First-principles data

| compound | symmetry | case | theory | formation enthalpy [eV per atom] | measured |
|---|---|---|---|---|---|
| Mn3Al5 | P4/mmm | - | DFT-r2SCAN | -0.24 | - |
| Sr2PtAgSn2 | Pmc21 | - | DFT-r2SCAN | -0.72 | - |
| InGeAs | Imm2 | - | r2SCAN+rVV10 | -0.17 | - |
| Sr2NiNbO6 | I4/m | - | DFT-r2SCAN | -2.68 | - |
| KNi2S2 | I4/mmm | - | DFT-r2SCAN | -0.74 | - |
| PbCdF6 | R-3 | - | DFT-r2SCAN | -2.24 | - |
| PbMg2Cl6 | P-31m | - | DFT-r2SCAN | -1.89 | - |
| BaHgS2 | Pmc21 | - | DFT-r2SCAN | -1.39 | - |
| bayerite Al(OH)3 | P21/c | - | r2SCAN+rVV10 | -1.91 | Al2O3(H2O)3 (hydrargillite (gibbsite), P21/c): formation enthalpy -2567.7 kJ/mol (298 K) |
| ZrNiIr | P63/mmc | - | DFT-r2SCAN | -0.71 | - |
| HfCuSi2 | P4/nmm | - | DFT-r2SCAN | -0.47 | - |
| τ-Ta2Co21B6 | - | - | DFT-r2SCAN | -0.20 | - |
| CdPtSeO6 | P-31c | - | r2SCAN+rVV10 | -0.88 | - |
| MgMnN2 | R-3m | - | DFT-r2SCAN | -0.83 | - |
| LaZn2PN4 | I-42m | - | r2SCAN+rVV10 | -0.93 | - |
| In2TeS4 | I4/m | - | r2SCAN+rVV10 | -0.50 | - |
| Ba4BeSi2N6 | Fddd | spin polarization neglected | r2SCAN+rVV10 | -1.12 | - |
| PbTaSe2 | P-6m2 | - | DFT-r2SCAN | -0.77 | - |
| WCr22C6 | Fm-3m | - | DFT-r2SCAN | 0.12 | - |
| GeSi7 | P-43m | - | r2SCAN+rVV10 | 0.00 | - |
| Zn3MnS4 | P-4m2 | - | DFT-r2SCAN | -1.01 | - |
| Mn3Si | I4/mmm | - | DFT-r2SCAN | -0.28 | Mn3Si (Fm-3m): formation enthalpy -136.8 kJ/mol |
| TcIr3 | P63/mmc | - | DFT-r2SCAN | -0.17 | - |
| C15 YIr2 | - | - | DFT-r2SCAN | -0.87 | formation enthalpy -178 kJ/mol (give or take 0.029, by direct-synthesis calorimetry) |
| NaTlS3 | Cmc21 | - | r2SCAN+rVV10 | -0.54 | - |
| BiMoO4 | Cmcm | - | DFT-r2SCAN | -1.83 | - |
| RbK(OH)2 | P21 | - | r2SCAN+rVV10 | -1.46 | - |
| chalcopyrite AgAlSe2 | I-42d | - | DFT-r2SCAN | -0.74 | - |
| BaMgSi | P4/nmm | - | DFT-r2SCAN | -0.48 | - |
| marcasite RuP2 | - | - | DFT-HSE06 | -0.83 | - |
| rutile-type NiF2 | - | - | r2SCAN+U | -2.31 | formation enthalpy -652 kJ/mol (rutile) |
| BiFeO | C2/m | - | DFT-r2SCAN | -0.72 | - |